Computed values

formula & space group & system & expt. & functional & remark & result \\
\hline
Ba2FeIn2O6 & C2/m, monoclinic & - & - & PBE+U & - & largest local magnetic moment (spin contribution) 3.600 μB \\
copper chromium disulfide (CuCrS2) & P-3m1, trigonal & - & CuCrS2 (R3m): ordered moment = 2.37 μB (for Cr, by neutron diffraction) & PBEsol & - & largest local magnetic moment (spin contribution) 2.695 μB \\
Ca6FeO12V3 & R32, rhombohedral & - & - & PBE+U & - & largest local magnetic moment (spin contribution) 3.730 μB \\
alpha-Sr2CrO4 & I4/mmm & - & - & PBEsol & not the ground state & largest local magnetic moment (spin contribution) 1.649 μB \\
Cs2KNi3F9 & P63/mmc & - & - & PBE+U & - & largest local magnetic moment (spin contribution) 1.830 μB \\
ordered MnS0.5Se0.5 & C2/m, monoclinic & - & - & WC+SOC & - & largest local magnetic moment (spin contribution) 4.070 μB \\
In3MnO8Sr2 & P21, monoclinic & - & - & PBE+U & - & largest local magnetic moment (spin contribution) 3.830 μB \\
MgCo2O3 & P3m1 & at 16 GPa & - & r²SCAN & - & largest local magnetic moment (spin contribution) 2.544 μB \\
Co6InTa & P63/mmc, hexagonal & - & - & PBE & - & largest local magnetic moment (spin contribution) 1.170 μB \\
Ag4Mn3O8V & P2/m, monoclinic & - & - & PBE+U & - & largest local magnetic moment (spin contribution) 3.960 μB \\
ordered MnHf0.5Ti0.5O3 & R3, rhombohedral & under biaxial strain of +0.5% in the (0001) plane & - & LDA & - & largest local magnetic moment (spin contribution) 4.068 μB; E_strain 0.377 meV atom⁻¹; average in-plane stress (σxx + σyy)/2 (tensile > 0) 1.403 GPa \\
EuSe4SiZn & Ama2, orthorhombic & under biaxial strain of -1% in the (010) plane & - & LDA & - & largest local magnetic moment (spin contribution) 6.618 μB; E_strain 1.213 meV atom⁻¹; average in-plane stress (σxx + σyy)/2 (tensile > 0) -0.780 GPa \\
KNb2O8V & Pmmn, orthorhombic & - & - & r²SCAN & - & largest local magnetic moment (spin contribution) 0.000 μB \\
manganese metagermanate (MnGeO3) & R3c, rhombohedral & under 2.5 GPa & MnGeO3 (orthopyroxene (enstatite type), Pbca) at ambient pressure: ordered moment = 4.04 μB (for Mn, 4.2 K, second Mn sublattice, neutron diffraction) & PBEsol & not the ground state & largest local magnetic moment (spin contribution) 4.326 μB \\
MnP-type iron monophosphide & Pnma, orthorhombic & ε_biax = -3% in the (010) plane, all other strains zero & unstrained FeP (orthorhombic MnP-type, Pnma): ordered moment = 0.4 μB (for Fe, neutron powder diffraction) & PBEsol & - & largest local magnetic moment (spin contribution) 0.559 μB \\
vanadium(II) chloride (VCl2) & C2/m, monoclinic & under biaxial strain of -2% in the (001) plane & - & PBE+D3(BJ) & - & largest local magnetic moment (spin contribution) 2.435 μB; E_strain 4.456 meV atom⁻¹; average in-plane stress (σxx + σyy)/2 (tensile > 0) -1.646 GPa \\
HgMnSSe & P3m1, trigonal & under 2 GPa & - & PBE & - & largest local magnetic moment (spin contribution) 4.779 μB \\
NiMnV2O7 & C2 & - & - & PW91 & - & largest local magnetic moment (spin contribution) 4.021 μB \\
chromium sulfide bromide (CrSBr) & Pmmn, orthorhombic & (110)-layered antiferromagnetic order & CrSBr (orthorhombic FeOCl-type, Pmmn): ordered moment = 3.09 μB (for Cr, 1.8 K, neutron powder diffraction) & PBEsol & - & largest local magnetic moment (spin contribution) 2.618 μB \\
rhombohedral nickel trifluoride & R-3c, rhombohedral & - & - & PBEsol & - & largest local magnetic moment (spin contribution) 0.810 μB \\
gadolinium oxide (Gd2O3) & P-3m1, trigonal & lattice parameters set to La2O3 values & - & LDA (VWN) & - & largest local magnetic moment (spin contribution) 6.905 μB \\
europium hexaboride (EuB6) & Pm-3m, cubic & - & - & LDA & - & largest local magnetic moment (spin contribution) 6.865 μB \\
K3MnTi7O17 & Cm & - & - & r²SCAN & - & largest local magnetic moment (spin contribution) 3.700 μB \\
CoGdNi8Si2 & I41/amd, tetragonal & - & - & PBE+U & - & largest local magnetic moment (spin contribution) 6.910 μB \\
BaF4Fe & Cmc21, orthorhombic & ferromagnetic & BaF4Fe (Cmc21): ordered moment = 4.2 μB (for Fe) & WC & - & largest local magnetic moment (spin contribution) 3.622 μB \\
Ir4MgNi3O12 & Im-3, cubic & - & - & r²SCAN & - & largest local magnetic moment (spin contribution) 1.650 μB \\
CuCr2O4 & Fd-3m & - & CuCr2O4 (Fddd): ordered moment = 2.61 μB (for Cr, 2 K, neutron powder diffraction) & LDA & - & largest local magnetic moment (spin contribution) 2.503 μB \\
NiO2Zn & R-3m, rhombohedral & lattice parameters set to CdNiO2 values & - & PBEsol & - & largest local magnetic moment (spin contribution) 1.531 μB \\
pyrophanite (TiMnO3) & R-3 & - & ordered moment = 4.55 μB (trigonal, for Mn, 4.2 K) & PBEsol & not the ground state & largest local magnetic moment (spin contribution) 4.299 μB \\
rhombohedral BiFeO3 & R3c & at 6 GPa & BiFeO3 (rhombohedrally distorted perovskite, R3c) at ambient pressure: ordered moment = 4.11 μB (single crystal, for Fe) & PBEsol+U & - & largest local magnetic moment (spin contribution) 4.167 μB \\
Co3Na2O6Pd & C2/m, monoclinic & - & - & r²SCAN & - & largest local magnetic moment (spin contribution) 2.580 μB \\
O4TaV & Cmc21, orthorhombic & under 10 GPa & - & mBJ & - & largest local magnetic moment (spin contribution) 1.778 μB \\